{"formula": "chalcopyrite AgGaS2", "sg": "I-42d", "case": "O substituting for S, 1 in 16", "xc": "HSE06", "computed largest energy gap near the Fermi level [eV]": 2.123, "computed HOMO-LUMO gap [eV]": 2.123, "experiment": "undoped AgGaS2 (I-42d): band gap 2.56 eV"}
{"formula": "BeOsSi", "sg": "I4mm", "xc": "GGA-PBEsol", "remark": "without LO-TO splitting", "highest phonon wavenumber at q = 0 (without LO–TO splitting) [cm⁻¹]": 582}
{"formula": "Co5Ni2Ge4", "sg": "P3m1", "case": "gallium-for-cobalt substitution (next to 7 Co, 6 Ge and 1 Ni), on 1 of 15 sublattice sites", "xc": "optPBE-vdW", "DOS near EF (about ±0.4 eV) [states/eV per atom]": 0.871, "spin polarization near EF [%]": -26.17, "net spin magnetization integrated over the cell [μB]": 6.858, "highest spin moment of any atom [μB]": 1.416}
{"formula": "NbCr", "sg": "Pm-3m", "case": "(110)-oriented surface, 4.3-Å-thick slab", "xc": "PBEsol+SOC", "E_vac − EF [eV]": 4.5}
{"formula": "Ag8Al", "sg": "I4/mmm", "case": "(100)-oriented surface, 8.5-Å-thick slab", "xc": "HISS", "DOS near EF (about ±0.2 eV) [states/eV per atom]": 0.266}
{"formula": "Si5C", "sg": "P2/m", "case": "neutral C vacancy, 48-atom cell", "xc": "SG4", "DOS near EF (about ±0.4 eV) [states/eV per atom]": 0.180}
{"formula": "BaSO4", "sg": "Pnma", "case": "(100) surface, 8.8 Å film", "xc": "GGA-PBEsol", "computed E_gap [eV]": 4.9}
{"formula": "La10ZnAgPb6", "sg": "P-31m", "xc": "HSE06", "K0 [GPa]": 49}
{"formula": "La2Co2Ge2N", "sg": "C2/m", "case": "(010)-oriented surface, 7.9-Å-thick slab", "xc": "LDA", "computed E_gap [eV]": 0.0}
{"formula": "MgZnCd3STe4", "sg": "Cc", "xc": "PET-MAD-S 1.6 (machine-learned potential)", "Voigt–Reuss–Hill shear modulus [GPa]": 15.53, "VRH-averaged elastic modulus E [GPa]": 41.50, "highest zone-center phonon frequency of the computed cell [cm⁻¹]": 326.4, "formation energy referenced to the Imm2 phases of Mg2Cd3STe4 and Zn2Cd3STe4 [meV per atom]": 0.791, "isotropic Poisson ratio (VRH)": 0.336, "polycrystalline P-wave velocity [km/s]": 3.486}
{"formula": "ordered NiGa0.8Al0.2", "sg": "P4/mmm", "case": "(110)-oriented surface, 8.2-Å-thick slab", "xc": "HSE06", "remark": "doubtful: it includes the strain energy of another functional's geometry", "specific surface energy [J/m2]": 1.3}
{"formula": "Eu2SiS4", "sg": "P2_1/m", "case": "lutetium-for-europium substitution (site 2 of 2), Lu doping level: 12.5%", "xc": "r²SCAN", "computed HOMO-LUMO gap [eV]": 0.000}
{"formula": "Ni2InTaO6", "sg": "R3", "case": "selenium-for-oxygen substitution (site 1 of 2), on 1 of 24 sublattice sites", "xc": "r²SCAN", "net spin magnetization integrated over the cell [μB]": 0.000, "highest spin moment of any atom [μB]": 1.645}
{"formula": "BaRuCoO5", "sg": "C2/c", "case": "(010)-oriented surface, 9.3-Å-thick slab", "xc": "WC", "remark": "doubtful", "computed E_gap [eV]": 0.0}
{"formula": "Ba3HfZrO7", "sg": "Cmcm", "xc": "r²SCAN", "me* [mₑ]": 0.54}
{"formula": "Ti5Mo3", "sg": "P4/mmm", "case": "(110)-oriented surface, 4.5-Å-thick slab", "xc": "r²SCAN", "specific surface energy [J/m2]": 2.2}
{"formula": "fluorite-type PtSn2", "case": "antimony-for-tin substitution, on 1 of 16 sublattice sites", "xc": "LDA", "DOS near EF (about ±0.4 eV) [states/eV per atom]": 0.396}
{"formula": "Mn3Ir", "sg": "Pm-3m", "case": "(111)-oriented surface, 6.2-Å-thick slab", "xc": "PBEsol+SOC", "remark": "doubtful: the cells may be in different spin or electronic states, so their differences needn't come from the stated change", "net spin moment [μB per atom]": 0.5}
{"formula": "La2FeRhGe4", "sg": "Pm", "xc": "LAK", "DOS near EF (about ±0.4 eV) [states/eV per atom]": 0.388}
{"formula": "LaScO3", "sg": "P-6m2", "case": "(11-20)-oriented surface, 17.8-Å-thick slab", "xc": "r²SCAN", "E_vac − E_VBM [eV]": 5.0}
{"formula": "La2CrO6", "sg": "C2/c", "xc": "DD-PBE0", "computed largest energy gap near the Fermi level [eV]": 4.097, "computed HOMO-LUMO gap [eV]": 4.097, "experiment": "band gap 2.39 eV (powder, diffuse reflectance absorption edge)"}
{"formula": "Sr2PtPd3", "sg": "R-3m", "case": "zinc-for-platinum substitution, on 1 of 4 sublattice sites", "xc": "HISS", "DOS near EF (about ±0.4 eV) [states/eV per atom]": 0.305}
{"formula": "SrCo3B2", "sg": "P6/mmm", "xc": "HISS", "DOS near EF (about ±0.4 eV) [states/eV per atom]": 0.130}
{"formula": "TaRhCu2", "sg": "I-4m2", "case": "neutral Rh-on-Cu antisite (site 1 of 2), 36-atom cell", "xc": "r²SCAN+SOC", "DOS near EF (about ±0.4 eV) [states/eV per atom]": 0.491}